Simulation summary

We ran PET-MAD-S 1.6 (machine-learned potential) on Cl₆Cs₂GeSn (P4/mmm) (remark: without LO-TO splitting) and found that its highest optical phonon frequency at Γ is 236 cm⁻¹. When InO₆RbZr₂ (I4̄2m) is calculated with DFT-LDA, the hole conductivity effective mass (directional harmonic mean) is 1.391 m_e. We ran DFT (PBEsol) on Mn2RhCoGe2 (P-6m2) and found that its net magnetization is 1.01 Bohr magnetons per atom. We ran PBE+D3 on Al₃InP₄ (P4̄3m) ((001)-plane biaxial strain: +1%, cell clamped out of plane) (remark: without LO-TO splitting) and found that its highest optical phonon frequency at Γ is 415 cm⁻¹. When unstrained Se2W (P63/mmc) is measured, the band gap is 1.2 eV (indirect). When Se₂W (P6₃/mmc) (at the lattice parameters of WS₂) is calculated with DFT-LDA, the calculated bandgap energy is 0.64 eV. In experiments on Al0.40Ga0.60As (alloy, F-43m), the band gap is 1.92 eV (film, 296 K, band-edge photoluminescence peak energy, composition by AES). When Al2Ga3As5 (R3m) is calculated with DFT (PBE), the calculated direct band gap is 0.607 eV. We ran r2SCAN meta-GGA on Ti2WVO8 (Cmmm) (remark: not the ground state; doubtful) and found that its formation enthalpy is -2.87 eV/atom. When C₃Si₃Sn₂ (R3m) is calculated with DFT (PBE), the DOS near EF (about ±0.2 eV) is 0.216 states/eV per atom. We ran DFT-LDA on MgPb₂S₆Sn₃ (P4/mmm) and found that its calculated bandgap energy is 0.00 eV. Experiment gives PbTe (Fm-3m) a highest zone-centre phonon of 31.46 cm⁻¹ (rocksalt, 296 K, inelastic neutron scattering). When B1 PbTe is calculated with AM05 (remark: without LO-TO splitting), the highest optical phonon frequency at Γ is 36 cm⁻¹. We ran WC on GaN₅Sc₃Y (R3m) (at the lattice parameters of YSc₃InN₅) and found that its calculated bandgap energy is 0.36 eV. We ran PBE+D4 on α-MgH2 (P42/mnm) and found that its hole conductivity effective mass (directional harmonic mean) is 0.982 m_e. As measured, O2Pb (P42/mnm) has an optical gap of 1.7 eV (β). When β-O₂Pb is calculated with SCAN, the calculated bandgap energy is 0.00 eV. When cubic PbTiO3 (Pm-3m) is calculated with HSE06 hybrid DFT, the calculated direct band gap is 2.727 eV. Experimentally, unstrained O2Si (C2221) has a volume of 15.08 Å³/atom (diffraction). When orthorhombic tridymite (O₂Si) (C222₁) (-1% (001) biaxial strain) is calculated with MACE-MPA-0 (machine-learned potential), the volume per atom is 15.5 Å³/atom. We ran PBE0 on CdCl₄Ni (C2/m) (uniaxial ε_[010] = +2.4%, ε⊥ = 0) and found that its maximum spin magnetic moment on a single atom is 1.710 μB.